{"compound": "monoclinic SrLaCdSbO6", "space_group": "Pc", "method": "HSEsol", "calculated Eg (direct) [eV]": 4.16, "calculated band gap including spin-orbit coupling [eV]": 4.16, "density [g/cc]": 6.83, "energy relative to the most stable decomposition products [meV/atom]": -20}
{"compound": "tetragonal Cs3Sr2Ta3O10", "space_group": "I4/mmm", "system": "(001) face", "method": "r²SCAN+rVV10", "E_surf [J/m²]": 0.1}
{"compound": "orthorhombic AgF2", "space_group": "Cmc2_1", "method": "DFT (r2SCAN)", "volume [Å^3/atom]": 15, "experimental value": "AgF2 (Pbca): volume = 13.80 Å³/atom (diffraction)"}
{"compound": "tetragonal Cu2CdGe5S12", "space_group": "I-4", "method": "hybrid DFT (HSE06)", "calculated Eg (direct) [eV]": 2.57, "calculated band gap including spin-orbit coupling [eV]": 2.56}
{"compound": "Ti14V8SiCH3Se42", "space_group": "P3", "method": "r²SCAN+rVV10", "remark": "the magnetic order is undecided", "magnetic moment [μB per atom]": 0.2}
{"compound": "KNi2AlO6", "space_group": "R-3", "method": "r²SCAN+U", "magnetic moment [μB per atom]": 0.0}
{"compound": "rhombohedral Rb2Ba3Au18", "space_group": "R-3m", "method": "r²SCAN+rVV10", "rigidity modulus [GPa]": 20, "Young's modulus of elasticity [GPa]": 53}
{"compound": "Rb4Li8Bi3", "space_group": "P-3m1", "method": "r²SCAN+rVV10", "bulk modulus K [GPa]": 10}
{"compound": "trigonal CsBa4Sr2TiRu4O18", "space_group": "P-3m1", "method": "r²SCAN+rVV10", "remark": "the magnetic order is undecided", "magnetic moment [μB per atom]": 0.0}
{"compound": "monoclinic InAsO4", "space_group": "C2/m", "method": "r²SCAN+rVV10", "volume [Å^3/atom]": 13}
{"compound": "cubic ordered In1.5Al0.5O3", "space_group": "Ia-3", "method": "hybrid DFT (HSE06)", "calculated electronic band gap [eV]": 3.1}
{"compound": "monoclinic MgHf4N2S4", "space_group": "P2/m", "system": "(101) face", "method": "DFT (r2SCAN)", "E_surf [J/m²]": 0.9}
{"compound": "orthorhombic Er5Pd2Au", "space_group": "Cmcm", "method": "DFT (r2SCAN)", "remark": "4f moments left out", "magnetic moment [μB per atom]": 0.0}
{"compound": "monoclinic KTa(PO4)2", "space_group": "C2/m", "method": "DFT (r2SCAN)", "calculated Eg (direct) [eV]": 3.97}
{"compound": "Sc6IrO12", "space_group": "R-3", "method": "hybrid DFT (HSE06)", "calculated Eg (direct) [eV]": 2.29}
{"compound": "hexagonal Ca5V3O13", "space_group": "P-6", "method": "derived from HSE06, and from the study of self-trapping (r²SCAN, with the carrier's self-interaction removed), with any spin-orbit correction", "calculated Eg (incl. any SOC shift) − STH level depth [eV]": 1.66}